monoclinic AlOs2Y2 (C2/c, #15) / DFT-r2SCAN / formation energy per atom -0.41 eV per atom
SmPdAl (Pnma), interstitial H / DFT-r2SCAN (remark: 4f moments left out) / H binding energy (one added atom) 0.21 eV / lattice volume expansion due to a single hydrogen interstitial 3.2 Å3 / H-induced change in net cell magnetic moment (one atom added) 0.00 μB
orthorhombic HgPt2Sc2 (Pmma, #51), spin polarization neglected / r²SCAN+rVV10 / formation energy per atom -1.00 eV per atom
orthorhombic Sn2V (Fddd, #70) / DFT-PBEsol / average volume per atom 19.6 A^3/atom [observed: volume = 20.24 Å³/atom (diffraction)]
trigonal Th2N2Te (P-3m1, #164) / DFT-HSE06 / calculated minimum direct energy gap 1.62 eV
tetragonal Ni6Ac2La3Si6 (I4/mmm, #139), (001)-oriented surface, spin polarization neglected / r²SCAN+rVV10 / γ_surf 0.53 J/m²
Zr3AlC2 MAX phase (P63/mmc) / DFT-r2SCAN / average volume per atom 16.0 A^3/atom
4H polytype of SiC containing 10^18.8 Al dopant atoms/cm³ after growth at 1700 °C in a 10^−1 bar hydrogen ambient with anion share 0.5 / our DFT code (r²SCAN) (remark: hydrogen from H2 or its compound with the anion, whichever gives it the lower chemical potential) / log₁₀ of the hole density in cm⁻³ 18.08 / acceptor level measured from the valence-band edge 0.160 eV / log₁₀ of the concentration of compensating charges in cm⁻³ 12.91 / thermodynamic supersaturation -0.964 eV
CaRuSi (P4/nmm) / DFT-r2SCAN / D_calc 4.69 g/cm³ / ΔE vs. competing phases -66 meV/atom / cohesive energy 5.07 eV per atom / density of states at the Fermi energy 0.32 per eV per atom
tetragonal ZnAg2SiO4 (I-4, #82) / DFT-HSE06 / calculated band gap 2.10 eV
hexagonal KAs4O6I (P6/mmm, #191) / G0W0 with the Bethe-Salpeter equation (from r²SCAN) / lowest zero-momentum exciton energy EX (G0W0/BSE) 4.61 eV / calculated exciton binding energy included in the optical gap 0.50 eV
tetragonal Zn3Tl2Se2S2 (P-4m2, #115) / r²SCAN+rVV10 / net spin moment 0.00 μ_B/atom
32-nm-thick silicon with 3.2×10²⁰ P atoms/cm³ on a wafer with 5×10¹⁸ Ga atoms/cm³ following heat treatment at 1200 °C for 0.0016 s / VASP (LDA) / Rs 166 Ω/sq / electrically active surface concentration 29.2 10¹⁹ cm⁻³
hexagonal Rh2BiTe2 (P6_3/mmc, #194), (0001)-oriented surface / PET-MAD, on a structure that it relaxed and DFT didn't / oxygen adatom adsorption energy Ead predicted by an ML potential on its own relaxed structure 2.12 eV / ΔE_ads of OH (ML potential for both geometry optimisation and energy) 0.95 eV / difference in adsorption energies (O minus OH) from geometry optimisation with a machine-learned force field 1.18 eV
O in Al25Ga23N48 / HSE (32% exact exchange) / mixing energy with respect to the strain-free binaries 11 meV per cation
rhombohedral Sn2Au7Rb4 (R-3m, #166) / DFT-PBE / D_calc 7.88 g/cm³ / ΔE vs. competing phases -62 meV/atom / cohesive energy 2.72 eV per atom / density of states at the Fermi energy 0.29 per eV per atom
ellisite (Tl3AsS3) / DFT-HSE06 / calculated band gap 1.72 eV
orthorhombic beryllium aluminium oxide (Pnma, #62) / DFT-HSE06 / calculated minimum direct energy gap 8.33 eV [observed: band gap = 9.0 eV (chrysoberyl, single crystal)]
Cs2LiVO4 (Cmc21) / DFT-r2SCAN / formation energy per atom -2.45 eV per atom
Ba3Al2Si2 (Immm), (001) surface / r²SCAN+rVV10 / work function φ 1.79 eV
Ca2MgH2O2 (I4/mmm) / r²SCAN+rVV10 / average volume per atom 12.9 A^3/atom
SmPt2B2C (I4/mmm) / DFT-r2SCAN (remark: 4f moments left out) / net spin moment 0.00 μ_B/atom
trigonal Cd2BaP2 (P-3m1, #164), (10-11)-oriented surface / r²SCAN+rVV10 / IP 3.79 eV
hexagonal BiCuCa (P6_3/mmc, #194) / DFT-PBE / formation energy per atom -0.48 eV per atom
orthorhombic Sn3Au3K (Pmmn, #59), (100)-oriented surface / DFT-r2SCAN / work function φ 3.88 eV
trigonal CaBa2H6 (P-3m1, #164) / DFT-r2SCAN / average volume per atom 16.2 A^3/atom
monoclinic cupric dichromate (C2/c, #15) / r²SCAN+U / average volume per atom 15.3 A^3/atom
RbGaMo2O8 (P-3m1) / DFT-r2SCAN / average volume per atom 17.2 A^3/atom
tetragonal CuTlBrCl2 (I4/mcm, #140) / r²SCAN+rVV10 / net spin moment 0.00 μ_B/atom
cubic AuPtSr2 (Fm-3m, #225) / DFT-r2SCAN / formation energy per atom -0.80 eV per atom
4Hc-tantalum(IV) selenide / optB86b-vdW / sliding energy barrier 1.62 meV/Å² / interlayer sliding barrier (at the harder gap if there are two) 2.58 meV/Å²
monoclinic SnLaI (C2/m, #12) / r²SCAN+rVV10 / D_calc 5.76 g/cm³ / ΔE vs. competing phases 137 meV/atom / cohesive energy 4.21 eV per atom / density of states at the Fermi energy 0.35 per eV per atom